compound  space group  case  functional  remark  result  lab value
ordered Hf2Te0.5S0.5  P-6m2  P-6m2 ordered phase, 0% dissimilar pairs  HSE06  -  calculated bandgap energy 0.00 eV  -
V2CrS4Se2  P3m1  +0.75% biaxial strain in the (0001) plane  rev-vdW-DF2  -  a-axis length 3.193 angstrom; c 18.63 angstrom; ρ 4.443 g/cm³; mean nearest-neighbour (NN) spacing 2.380 angstrom; smallest first-neighbour distance of selenium 2.421 angstrom; first-shell Se bond distance (max.) 2.423 angstrom  -
C12H4I4O2S4  P-1  pressure: 4.5 GPa  PET-MAD-S 1.6+D3(BJ) (machine-learned potential)  -  V/N 14.2 A^3/atom  C12H4I4O2S4 (P-1) at ambient pressure: volume = 17.76 Å³/atom (300 K, diffraction)
AsCdP  C2  -  PBEsol  -  electron effective mass m* 0.26 m₀  -
SrCuTeO6  P-31c  +0.8% biaxial strain in the (0001) plane  PET-OMat-S (machine-learned potential)  -  strain energy per atom 1.237 meV atom⁻¹; average in-plane stress (tensile positive) 1.720 GPa  -
Mn2IrRh2PtAl2  I-4  -  r²SCAN+rVV10  -  electronic DOS in a window of about ±0.4 eV centered on the Fermi energy 0.229 states/eV per atom; electron spin polarization in an energy window around E_F 55.61 %; largest on-site spin moment 3.897 μB; energy per atom referenced to the P-4m2-ordered phase with 100% unlike pairs 12.94 meV atom⁻¹  -
Al2HfO6Pb  Amm2  -  CAM-B3LYP  -  strong-absorption onset (α = 10 μm⁻¹) 7.981 eV; reflectance R at λ = 589 nm 9.114 %; index of refraction at 589 nm 1.865; imaginary part of the refractive index at 589 nm 0.000; index of refraction at 193 nm 2.085; imaginary part of the refractive index at 193 nm 0.000  -
F11O5Sb7  C2  -  PBEsol  doubtful  directional harmonic mean hole mass ⟨1/m_h*⟩⁻¹ 3.526 m₀  -